At the PET-MAD-S 1.6 (machine-learned potential) level, chalcopyrite zinc silicon diarsenide (at 6 GPa) shows a mean lattice thermal conductivity at 300 K of 31.02 W/(m K), a lattice thermal conductivity across the c axis at 300 K of 31.81 W/(m K), a lattice thermal conductivity along the c axis at 300 K of 29.44 W/(m K) and a mean lattice thermal conductivity at 300 K with a single isotope of each element of 32.33 W/(m K). Experiment gives ZnSiAs2 (I-42d) at ambient pressure a thermal conductivity of 14 W/(m K) (298 K) and a thermal conductivity of 0.14 W/(cm K) (300 K).
At the PET-OMat-S+D3(BJ) (machine-learned potential) level, CdI2-type hafnium(IV) selenide shows a mean lattice thermal conductivity at 300 K of 6.731 W/(m K), a lattice thermal conductivity across the c axis at 300 K of 9.068 W/(m K), a lattice thermal conductivity along the c axis at 300 K of 2.057 W/(m K) and a mean lattice thermal conductivity at 300 K with a single isotope of each element of 6.808 W/(m K).
At the PET-MAD-S 1.6 (machine-learned potential) level, ordered CdSe₀.₁₂₅Te₀.₈₇₅ (P4̄2m, No. 111) (remark: doubtful) shows a mean lattice thermal conductivity at 300 K of 3.909 W/(m K), a lattice thermal conductivity across the c axis at 300 K of 3.967 W/(m K), a lattice thermal conductivity along the c axis at 300 K of 3.794 W/(m K) and a mean lattice thermal conductivity at 300 K with a single isotope of each element of 3.948 W/(m K).
According to PET-MAD-S 1.6 (machine-learned potential), wurtzite GaN (P63mc) (+2.4% uniaxial strain along [1-100]) has a mean lattice thermal conductivity at 300 K of 194.5 W/(m K), a lattice thermal conductivity across the c axis at 300 K of 196.5 W/(m K), a lattice thermal conductivity along the c axis at 300 K of 190.5 W/(m K) and a mean lattice thermal conductivity at 300 K with a single isotope of each element of 262.5 W/(m K). Experimentally, GaN (P63mc) has a thermal conductivity of 2 W/(cm K) (single crystal, 1e+18 carriers per cm³, in the basal plane, 298 K, n-type, laser flash) and a thermal conductivity of 2 W/(cm K) (single crystal, 1e+18 carriers per cm³, along c, 298 K, n-type, laser flash). Experimentally, unstrained GaN (P63mc) has a thermal conductivity of 230 W/(m K) (295 K).
According to PET-OMat-S (machine-learned potential), ceria (CeO2) (Fm-3m) (-2.4% biaxial strain in the (001) plane) has a mean lattice thermal conductivity at 300 K of 17.17 W/(m K), a lattice thermal conductivity across the c axis at 300 K of 17.00 W/(m K), a lattice thermal conductivity along the c axis at 300 K of 17.52 W/(m K) and a mean lattice thermal conductivity at 300 K with a single isotope of each element of 17.20 W/(m K). In the lab, unstrained CeO2 (Fm-3m) shows a thermal conductivity of 11.5 W/(m K) (ceramic, 310.9 K, bulk density 6.20 g/cm3) and a thermal conductivity of 12.1 W/(m K) (ceramic, 99+% pure, density 7.0 g/cm3). In the lab, unstrained CeO2 (fluorite, Fm-3m) shows a thermal conductivity of 12 W/(m K).
According to r2SCAN, ordered Mg₀.₆Zn₀.₄O (I4/mmm, No. 139) (at 12 GPa) has a mean lattice thermal conductivity at 300 K of 24.20 W/(m K), a lattice thermal conductivity across the c axis at 300 K of 27.29 W/(m K) and a mean lattice thermal conductivity at 300 K with a single isotope of each element of 25.20 W/(m K).
At the PET-OMat-S (machine-learned potential) level, KNbO₃ (potassium metaniobate) (R3̄, No. 148) shows a mean lattice thermal conductivity at 300 K of 3.227 W/(m K), a lattice thermal conductivity across the c axis at 300 K of 3.938 W/(m K), a lattice thermal conductivity along the c axis at 300 K of 1.804 W/(m K) and a mean lattice thermal conductivity at 300 K with a single isotope of each element of 3.232 W/(m K). Measurements on KNbO3 (orthorhombic, Amm2) find a thermal conductivity of 4 W/(m K).
At the PET-OMat-S+D3(BJ) (machine-learned potential) level, spinel Sn3N4 (Fd-3m) shows a mean lattice thermal conductivity at 300 K of 39.77 W/(m K) and a mean lattice thermal conductivity at 300 K with a single isotope of each element of 43.13 W/(m K).
At the r2SCAN level, Al₂InN₄Sc (R3̄m, No. 166) (at 5 GPa) (remark: doubtful: the k-mesh, or the interpolation on it, may be too coarse) shows a mean lattice thermal conductivity at 300 K of 14.16 W/(m K), a lattice thermal conductivity along the c axis at 300 K of 9.151 W/(m K) and a mean lattice thermal conductivity at 300 K with a single isotope of each element of 14.17 W/(m K).
According to PET-MAD-S 1.6+D3(BJ) (machine-learned potential), Cs₂Pt (caesium platinide) (Fm3̄m, No. 225) has a mean lattice thermal conductivity at 300 K of 0.981 W/(m K) and a mean lattice thermal conductivity at 300 K with a single isotope of each element of 0.982 W/(m K).
At the PET-OMat-S+D3(BJ) (machine-learned potential) level, ordered Cd₀.₂₅Zn₀.₇₅S (P4̄m2, No. 115) shows a mean lattice thermal conductivity at 300 K of 12.44 W/(m K), a lattice thermal conductivity across the c axis at 300 K of 13.73 W/(m K), a lattice thermal conductivity along the c axis at 300 K of 9.867 W/(m K) and a mean lattice thermal conductivity at 300 K with a single isotope of each element of 13.32 W/(m K).
According to PET-OMat-S+D3(BJ) (machine-learned potential), CaTe (calcium monotelluride) (P6₃/mmc, No. 194) (+1% uniaxial strain along [1-100]) has a mean lattice thermal conductivity at 300 K of 5.622 W/(m K), a lattice thermal conductivity across the c axis at 300 K of 5.187 W/(m K), a lattice thermal conductivity along the c axis at 300 K of 6.494 W/(m K) and a mean lattice thermal conductivity at 300 K with a single isotope of each element of 5.806 W/(m K).
According to PET-OMat-S (machine-learned potential), anhydrite II (anhydrous calcium sulfate) (+0.8% uniaxial strain along [100]) has a mean lattice thermal conductivity at 300 K of 4.383 W/(m K) and a mean lattice thermal conductivity at 300 K with a single isotope of each element of 4.415 W/(m K). As measured, unstrained CaSO4 (anhydrite, Cmcm) has a thermal conductivity of 4.76 W/(m K) (polycrystal, 298 K, average over crystal orientations).
At the PET-MAD-S 1.6+D3(BJ) (machine-learned potential) level, AlIn₂P₃ (P6₃mc, No. 186) shows a mean lattice thermal conductivity at 300 K of 30.91 W/(m K), a lattice thermal conductivity across the c axis at 300 K of 34.34 W/(m K), a lattice thermal conductivity along the c axis at 300 K of 24.06 W/(m K) and a mean lattice thermal conductivity at 300 K with a single isotope of each element of 31.02 W/(m K).
According to PBEsol, antifluorite dimagnesium silicide has a mean lattice thermal conductivity at 300 K of 11.08 W/(m K) and a mean lattice thermal conductivity at 300 K with a single isotope of each element of 11.80 W/(m K). As measured, it has a thermal conductivity of 7.9 W/(m K) (298 K, lattice part).
At the r2SCAN level, cubic strontium dichloride shows a mean lattice thermal conductivity at 300 K of 2.915 W/(m K) and a mean lattice thermal conductivity at 300 K with a single isotope of each element of 2.938 W/(m K). In experiments on it, the thermal conductivity is 2.11 W/(m K) (ceramic, 300 K, hot-pressed, impure, corrected for 3 vol% TiO2 opacifier).